| Crystal | Space group | System | Theory | Remark | Result | lab value |
|---|---|---|---|---|---|---|
| LiThNSe | R-3m | - | PBE0-1/3 | - | wavenumber of the lowest-lying optical phonon at the Brillouin zone centre (negative if imaginary) 85.41 cm⁻¹ | - |
| W2MoGeC4 | P3m1 | -0.5% biaxial strain in the (11-20) plane | r²SCAN | - | wavenumber of the lowest-lying optical phonon at the Brillouin zone centre (negative if imaginary) 56.46 cm⁻¹ | - |
| Sr6HfO8 | Fm-3m | - | DSH+SOC | - | computed band gap 6.76 eV | - |
| Ba3AlO | Pm-3m | - | DFT-LDA | - | bulk modulus B0 40 GPa | - |
| Ti2HgI2Br2 | C2/m | - | HSE | doubtful: it includes the strain energy of another functional's geometry | ΔH_mix relative to Ti2HgBr4 (C2/m) and Ti2HgI4 (C2/m) 6.021 meV per atom | - |
| stannite copper zinc germanium selenide | I-42m | - | r²SCAN | - | average volume per atom 21.8 Å3/atom | volume = 21.73 Å³/atom (diffraction) |
| In5PSb4 | R3m | - | PET-OMat-S (machine-learned potential) | - | wavenumber of the lowest-lying optical phonon at the Brillouin zone centre (negative if imaginary) 19.13 cm⁻¹ | - |
| BiNbO4 (bismuth niobate) | Cmc2_1 | +2% biaxial strain parallel to (001) | HSE | - | computed band gap 3.53 eV | unstrained BiNbO4 (phase not stated): band gap = 3.5 eV |
| B19 TiAu | Pmma | -1% biaxial strain parallel to (100) | GGA-PBEsol | - | N(E) within ~0.2 eV of EF 0.977 states/eV per atom; average Fermi velocity 3.230 10⁵ m/s; spin polarization near EF 9.54 %; largest local magnetic moment (spin contribution) 0.380 μB; strain energy Es 2.887 meV per atom; half-trace of the in-plane stress tensor (compression negative) -2.886 GPa | TiAu (Pmma): ordered moment = 0.15 μB (for Ti, at 2 K, by neutron diffraction, on a polycrystal) |
| La2CoGa | R3m | - | r²SCAN | - | formation energy from the elements -0.25 eV/atom | - |
| YLuSbTe | C2/m | - | PET-OMAD-S (machine-learned potential) | - | θD from the mean sound velocity 171.1 K | - |
| zinc-blende MgSe | F-43m | +1.5% biaxial strain in the (111) plane | PBEsol+D3 | - | strain energy Es 2.397 meV per atom; half-trace of the in-plane stress tensor (compression negative) 1.193 GPa | - |
| ZrWAg | P4/nmm | - | r²SCAN | - | average volume per atom 18.3 Å3/atom | - |
| Ti2Pt2Cu2InAl | P-4m2 | - | r²SCAN | - | average volume per atom 15.0 Å3/atom | - |
| Nb2VMo | Fm-3m | - | BEEF-vdW | - | wavenumber of the lowest-lying optical phonon at the Brillouin zone centre (negative if imaginary) 204.2 cm⁻¹ | - |
| Ag3AlGa2O6 | C2/m | +2% strain applied along the [001] axis | r²SCAN | - | distance from O to its farthest first-shell neighbor 2.122 Å; mean transverse strain ε_trans -0.777 % | - |
| BaSrSe2O6 | R-3 | +1.5% strain applied along the [1-100] axis | DFT-LDA | - | computed band gap 4.13 eV | - |
| BaCuAlSi2 | I-4m2 | -0.8% strain applied along the [001] axis | DFT-LDA | - | N(E) within ~0.2 eV of EF 0.219 states/eV per atom; strain energy Es 0.267 meV per atom; applied uniaxial stress (σ > 0 for tension) -0.823 GPa | - |
| scheelite zirconium germanate | - | external pressure of 15 GPa | GGA-PBEsol | - | computed band gap 4.21 eV | - |
| Ir2CoNiGe8 | I4/mmm | - | HSE | - | formation energy from the elements -0.18 eV/atom | - |
| BaPd2Sn | R-3m | - | HSE | without LO-TO splitting | highest Γ-point phonon frequency 180 cm⁻¹ | - |
| Cs2AgTaSe4 | Fddd | +2% strain applied along the [010] axis | optPBE-vdW | - | average volume per atom 36.7 Å3/atom | - |
| Rb2TiCl6 (rubidium hexachlorotitanate) | P-3m1 | - | GGA-PBEsol | - | static dielectric constant κ 9.7 | - |
| SrPdNi | Imma | - | HISS | - | average volume per atom 18.5 Å3/atom | - |